How well do first-principles methods describe X1-Gd2SiO5?

Density. Calculations give 6.85 g/cm³ with r²SCAN+rVV10 and 6.77 g/cm³ with r2SCAN meta-GGA. In the lab it is 6.71 g/cm³ (298 K, Ce-activated).

Band gap. Calculations give 6.50 eV with HSE06 hybrid DFT, 4.82 eV with r²SCAN+rVV10 and 4.76 eV with r2SCAN meta-GGA. Experiment gives 5.95 eV.

Lattice thermal conductivity at 300 K. Calculations give 1.8 W/(m K) with r2SCAN meta-GGA. Measurements give 3 W/(m K) (thermal conductivity, monoclinic P, single crystal) and 4.5 W/(m K) (thermal conductivity, monoclinic, single crystal, 303 K, undoped).